{"compound": "AuCl", "space_group": "Cmme", "method": "DD-RSH-CAM", "computed minimum direct band gap [eV]": 3.480}
{"compound": "ScCo2Sn", "space_group": "Fm-3m", "system": "at 20 GPa", "expt.": "ScCo2Sn (Fm-3m) at ambient pressure: volume 14.81 Å³/atom (diffraction)", "method": "HSE06", "V/N [Å³ per atom]": 13}